triclinic Pb3Cd3S5Se in P1, no. 1, neutral Va_Cd (site 2 of 3), simulation box of 24 atoms by r2SCAN => computed widest gap near the Fermi level 1.161 eV, computed gap between filled and empty levels 0.039 eV
(100)-oriented orthorhombic cadmium metastannate surface in Pnma, no. 62, 5.6 Å slab by HSE06 => computed band gap 2.42 eV [experimental value: bulk CdSnO3 (Pnma): band gap 3.0 eV (powder)]
monoclinic Hf4Mn2FeCo5 in C2/m, no. 12 by PBEsol => mean distance from Co to its 6 nearest neighbours 2.426 Å, mean distance from Fe to its 6 nearest neighbours 2.413 Å
A15 triniobium aluminide in Pm-3n, no. 223, Cr_Al, 1-in-16 replacement by HSE06 (remark: doubtful: the cell isn't fully relaxed) => density of states within about 0.4 eV of the Fermi level 0.947 states/eV per atom
monoclinic BaPdSeS in P21/m, no. 11 by r2SCAN => mean distance from S to its 2 nearest neighbours 2.368 Å, mean distance from Se to its 2 nearest neighbours 2.495 Å
hexagonal ordered Hf0.5Zr0.5Sb0.5As0.5 in P-6m2, no. 187 by PET-OMat-S (machine-learned potential) => bulk modulus 109 GPa
IrCu, slab model of the (100) surface, thickness ≈ 11 Å, indexed as {111} in the underlying cubic cell, Pt substituted for the outermost Cu by HSE06 => density of states within about 0.2 eV of the Fermi level 0.749 states/eV per atom
rhombohedral Hf4Ti3CN6 in R3m, no. 160, S_N (site 2 of 6), S doping level: 16.7% by v2-sregTM => density of states within about 0.4 eV of the Fermi level 0.380 states/eV per atom
monoclinic NbPt3 in P21/m, no. 11, Cd_Nb (site 2 of 2), 1-in-8 replacement by r2SCAN+SOC (remark: doubtful: it includes the strain energy of another functional's geometry) => substitution energy 1.99 eV
tetragonal NaAgIn2Te4 in I-4, no. 82, neutral Na_Ag, pure-element reservoirs, 32-atom supercell by TM (remark: doubtful: it includes the strain energy of another functional's geometry) => formation energy -1.61 eV
triclinic Sr8In2P in P-1, no. 2, neutral Va_Sr (8-fold site), simulation box of 33 atoms by PBEsol => density of states within about 0.4 eV of the Fermi level 0.930 states/eV per atom
monoclinic ordered MgYRh2Sn0.5Si1.5 in Cm, no. 8 by BEEF-vdW (remark: doubtful: it includes the strain energy of another functional's geometry) => formation energy -0.77 eV per atom
PbCo2F6 in P-31m, neutral Pb interstitial, 27-atom cell by PBEsol+DMFT => largest lasting moment of a d shell in the paramagnet 2.934 μB, largest instantaneous moment of a d shell 2.946 μB
MgZn3Mo4O16 in C2 by PET-OMAD-S (machine-learned potential) => volume 10.9 Å³ per atom
orthorhombic Cu2SiS3 in Imm2, no. 44 by r2SCAN+D4 (remark: doubtful) => hole mass (harmonic mean over directions) 1.187 m_e
cubic Laves phase Co2Ti, potassium-on-titanium substitution, 1 in 8 by r2SCAN+SOC => density of states within about 0.4 eV of the Fermi level 1.284 states/eV per atom